First-principles data

formula & space group & case & theory & volume per atom [Å³/atom] & experimental value \\
\hline
rhombohedral actinium cobalt germanide (Ac$_2$CoGe) & R3m & - & r²SCAN+rVV10 & 30.9 & - \\
Be13C5N2 & Cm & - & r2SCAN meta-GGA & 7.0 & - \\
orthorhombic silver bismuth niobium oxide (AgBi$_5$Nb$_4$O$_{18}$) & Pmc2$_1$ & - & HSE06 hybrid DFT & 13.9 & - \\
orthorhombic ScHf$_4$O$_9$(OH) & Pca2$_1$ & - & r2SCAN meta-GGA & 10.9 & - \\
cubic copper zirconium sulfide (Cu$_4$Zr$_3$S$_8$) & P4$_3$32 & nonmagnetic calculation & r²SCAN+rVV10 & 19.5 & - \\
tetragonal intermetallic ScAu$_2$ & I4/mmm & - & r2SCAN meta-GGA & 18.3 & - \\
HfAs2O5 & C2/c & - & r2SCAN meta-GGA & 14.3 & - \\
trigonal BaSi$_2$O$_5$ & P3$_1$21 & - & r2SCAN meta-GGA & 14.4 & BaSi2O5 (Pnma): volume 15.05 Å³/atom (diffraction) \\
BeZrTe & Cmcm & - & r2SCAN meta-GGA & 21.2 & - \\
YHf3Sb2 & P4/nmm & - & r2SCAN meta-GGA & 23.6 & - \\
spinel CdAl$_2$S$_4$ & Fd-3m & - & r2SCAN meta-GGA & 19.5 & CdAl2S4 (I-4): volume 22.82 Å³/atom (diffraction) \\
cubic scandium rhodium telluride (ScRhTe) & F-43m & - & r2SCAN meta-GGA & 20.6 & - \\
cubic sodium silver oxide (NaAg$_3$O$_4$) & Pm-3n & - & HSE06 hybrid DFT & 12.7 & - \\
tetragonal sodium magnesium gallium sulfide (NaMg$_{14}$GaS$_{16}$) & I4/mmm & - & HSE06 hybrid DFT & 17.6 & - \\
tetragonal intermetallic Fe$_2$Pd$_2$Pt & P4/m & - & r2SCAN meta-GGA & 14.1 & - \\
orthorhombic Al$_4$Ge$_3$O$_{12}$ & P2$_1$2$_1$2 & - & r2SCAN meta-GGA & 9.7 & - \\
Sc5ZrN4 & P63/mmc & - & r²SCAN+rVV10 & 13.8 & - \\
Zn4S3Cl2 & I-4m2 & - & r²SCAN+rVV10 & 20.9 & - \\
trigonal thallium zirconium nitride (Tl$_2$Zr$_6$N$_5$) & P-3m1 & - & r2SCAN meta-GGA & 14.9 & - \\
leiteite (ZnAs$_2$O$_4$) & - & - & r2SCAN meta-GGA & 14.6 & volume 14.33 Å³/atom (diffraction) \\
rhombohedral barium bismuth oxide (Ba$_2$Bi$_2$O$_7$) & R-3m & - & r²SCAN+rVV10 & 16.4 & - \\
tetragonal indium gallium sulfide (In$_3$GaS$_6$) & I4$_1$/amd & - & r²SCAN+rVV10 & 22.4 & - \\
tetragonal BiAsO$_3$ & I4$_1$md & - & r2SCAN meta-GGA & 17.2 & - \\
cubic intermetallic MgPt$_2$ & Fd-3m & - & r2SCAN meta-GGA & 17.2 & - \\
In3GaN4 & Pmn21 & - & r²SCAN+rVV10 & 14.3 & - \\
Sc6Cu3Ga & P4/nmm & - & r2SCAN meta-GGA & 19.1 & - \\
orthorhombic calcium terbium scandium oxide (CaTbScO$_4$) & Pnma & - & r2SCAN meta-GGA & 12.6 & - \\
cubic intermetallic Sc$_3$Co$_4$Al$_8$ & Fm-3m & - & r2SCAN meta-GGA & 14.5 & - \\
Sr10Ni5O19 & Immm & - & r2SCAN meta-GGA & 13.0 & - \\
ThTl₂Br₆ & C2/c & - & HSEsol & 31.6 & - \\
BAsO3 & R3c & - & HSE06 hybrid DFT & 15.3 & - \\
orthorhombic gadolinium magnesium aluminum oxide (GdMgAlO$_4$) & Pnma & - & r2SCAN meta-GGA & 10.4 & - \\